Formula; Symmetry; System; observed; Functional; Remark; Result
tetragonal MnNi9Si2; P4/mmm, no. 123; -; -; PBE; -; largest spin moment on one atom 3.190 μB
cubic BaSrMnWO6; F-43m, no. 216; -; -; PBEsol+U; -; largest spin moment on one atom 4.481 μB
orthorhombic LiV2O5; Pmmn, no. 59; -; -; r²SCAN; -; largest spin moment on one atom 0.386 μB
CrOCl; -; sheet; -; PBE; -; largest spin moment on one atom 2.709 μB
ilmenite-type manganese metastannate; -; +3% biaxial strain in the (0001) plane; -; PBE; -; "largest spin moment on one atom 4.442 μB; energy relative to the unstrained cell 18.61 meV/atom; mean in-plane stress, positive in tension 8.062 GPa"
tetragonal La2MnAlO6; P4/mmm, no. 123; at 4 GPa; -; PBEsol; doubtful; largest spin moment on one atom 3.539 μB
orthorhombic MnGeS2; Pmmm, no. 47; -; -; HSE06; -; largest spin moment on one atom 4.417 μB
2H-BaMnO3; P63/mmc; spins ferromagnetic; BaMnO3 (P63/mmc): ordered moment 1.31 μB (for Mn, 1.7 K, neutron powder diffraction); LAK; -; largest spin moment on one atom 2.860 μB
chromium germanium tritelluride; -; sheet; -; PBE; -; largest spin moment on one atom 2.970 μB
La2RuScO6; P4/mmm; at 3 GPa; -; PBE; doubtful; largest spin moment on one atom 0.529 μB
SrLaFeO4; Cmcm; -; SrLaFeO4 (K2NiF4 type, I4/mmm): ordered moment 4.96 μB (single crystal, for Fe); r²SCAN; -; largest spin moment on one atom 3.970 μB
rhombohedral SbFeO3; R3c, no. 161; -; -; PBEsol; -; largest spin moment on one atom 3.444 μB
monoclinic AgCrZrS4; P2/m, no. 10; on the lattice of AgCrZrSe4; -; HSEsol; -; largest spin moment on one atom 3.169 μB
WV2MoO10; P-4; +2% uniaxial strain along [100], other dimensions held; -; r²SCAN; -; "largest spin moment on one atom 0.983 μB; energy relative to the unstrained cell 1.622 meV/atom; uniaxial stress, positive in tension 2.321 GPa"
rhombohedral TiYSc2O6; R32, no. 155; -; -; LDA; -; largest spin moment on one atom 0.604 μB
MnZn2VF10; P21/c; -; -; r²SCAN; -; largest spin moment on one atom 3.810 μB
chromium thiobromide; -; sheet; -; PBE; -; largest spin moment on one atom 2.630 μB
hexagonal barium vanadium trisulfide; P6_3/mmc, no. 194; on the lattice of BaZrS3; -; HSE06+D3(BJ); -; largest spin moment on one atom 1.333 μB
Mn5CuF12; Cmmm; -; -; PBE+U; -; largest spin moment on one atom 4.670 μB
orthorhombic magnesium chromite; Cmc2_1, no. 36; +1% uniaxial strain along [001]; unstrained MgCr2O4 (I41/amd): ordered moment 1.94 μB (for Cr, neutron diffraction); LDA; -; largest spin moment on one atom 2.620 μB
tetragonal RbMnSb; P4/nmm, no. 129; -; ordered moment 4.22 μB (powder, for Mn, 9.9 K, neutron diffraction); TASK; -; largest spin moment on one atom 4.258 μB
cubic Cs2MoNaF6; Fm-3m, no. 225; -; -; optB86b-vdW; -; largest spin moment on one atom 2.597 μB
rhombohedral LiCuPO4; R-3, no. 148; -; -; PBE; not the ground state; largest spin moment on one atom 0.536 μB
Mn2GeMoO7; Cm; -3% biaxial strain in the (001) plane, other dimensions held; -; PBEsol; -; "largest spin moment on one atom 4.231 μB; mean in-plane stress, positive in tension -8.861 GPa"
rhombohedral Mo6MnSe8; R-3, no. 148; -; -; optB88-vdW; -; largest spin moment on one atom 4.076 μB
monoclinic CdMnTe2; Cm, no. 8; +3% uniaxial strain along [100]; -; HSE06; -; largest spin moment on one atom 4.432 μB
orthorhombic Rb2CuVO4; Cmc2_1, no. 36; -; -; PBE+U; -; largest spin moment on one atom 0.000 μB
orthorhombic NaFe2AgF7; Imma, no. 74; -; -; r²SCAN; -; largest spin moment on one atom 4.190 μB
orthorhombic HfWTi2O8; Imm2, no. 44; -; -; WC; -; largest spin moment on one atom 0.855 μB
gaspéite (nickelous carbonate); -; -; ordered moment 1.9 μB (for Ni, at 4.5 K, by neutron diffraction, on a powder); LDA+U; -; largest spin moment on one atom 1.760 μB
Mn6Ga5Si2; P-62m; -; -; PBE; -; largest spin moment on one atom 2.550 μB
Hf2ZrVO8; Cmmm; -3.6% biaxial strain in the (001) plane; -; vdW-DF; -; "largest spin moment on one atom 0.978 μB; energy relative to the unstrained cell 32.47 meV/atom; mean in-plane stress, positive in tension -12.58 GPa"